Simulation summary

Li3Sc3Ag3Al2Ga (Imm2) was studied in r²SCAN, where its lowest optical phonon frequency at Γ (imaginary shown as negative) equals 72.11 cm⁻¹.
Within r²SCAN, orthorhombic NbSiZr (Ima2) (constrained to the ZrWSi lattice) is found to have a mean distance to the closest neighbouring atom of 2.628 Å and a mean distance between the niobium site and the 4 closest atoms of 2.656 Å.
TlInS (Cmcm) (-0.8% biaxial strain in the (001) plane) was studied in GGA-PBEsol (remark: without LO-TO splitting), where its highest-frequency Γ mode without LO–TO splitting equals 208 cm⁻¹.
tetragonal GeRu2Zr (P4/mmm) was studied in GGA-PBEsol, where its cell volume per atom equals 15.0 Å3/atom.
Within r²SCAN+D4, rhombohedral BaMgO8S2 (R-3) is found to have a static dielectric constant κ of 7.2.
tetragonal Ir2LaZn2 (I4/mmm) was studied in MACE-MPA-0 (machine-learned potential), where its cell volume per atom equals 19.0 Å3/atom.
orthorhombic AgGaTi (Amm2) was studied in HSE03, where its cell volume per atom equals 16.4 Å3/atom.
trigonal Ge5S5SnTe (P3m1) (-1.2% (0001) biaxial strain) was studied in DFT-LDA, where its calculated energy gap equals 0.00 eV.
PtCu2Al (F-43m) was studied in HSE, where its cell volume per atom equals 13.3 Å3/atom.
tetragonal GeMn2Pt (P4/mmm) was studied in HSE, where its mean density of states in a window of roughly ±0.2 eV centred on EF equals 0.312 states/eV per atom, its spin polarisation of the electronic states near the Fermi level equals -4.92 %, its G_VRH equals 44.88 GPa, its Young's modulus E in the Hill approximation equals 118.3 GPa, its c11 equals 139.4 GPa and its c12 equals 72.03 GPa.
tetragonal ordered Ga0.25Al0.75N (P-4m2) (-1.2% (001) biaxial strain) was studied in HSE, where its calculated energy gap equals 4.40 eV. Experimentally, Ga0.25Al0.75N (alloy, wurtzite, P63mc) has a band gap of 5.25 eV (film, 300 K, deep-UV photoluminescence).
monoclinic ordered K0.5Li0.5BeP (C2/m) was studied in LC-ωPBE, where its cell volume per atom equals 16.8 Å3/atom.
Within rev-vdW-DF2, cubic Cu3Ta (Pm-3m) is found to have a lowest optical phonon frequency at Γ (imaginary shown as negative) of 101.5 cm⁻¹.
cubic AsCaNa (F-43m) was studied in LDA (VWN) (remark: doubtful: the result may owe much to the strain of another method's geometry), where its calculated energy gap equals 1.50 eV.
orthorhombic Ag4Al (Immm) was studied in optPBE-vdW, where its calculated energy gap equals 0.00 eV.
Within GGA-PBEsol, orthorhombic CaCdMg2O4 (Cmmm) (-3% (001) biaxial strain) is found to have a strain energy of 18.77 meV atom⁻¹ and an average in-plane stress (tensile positive) of -8.959 GPa.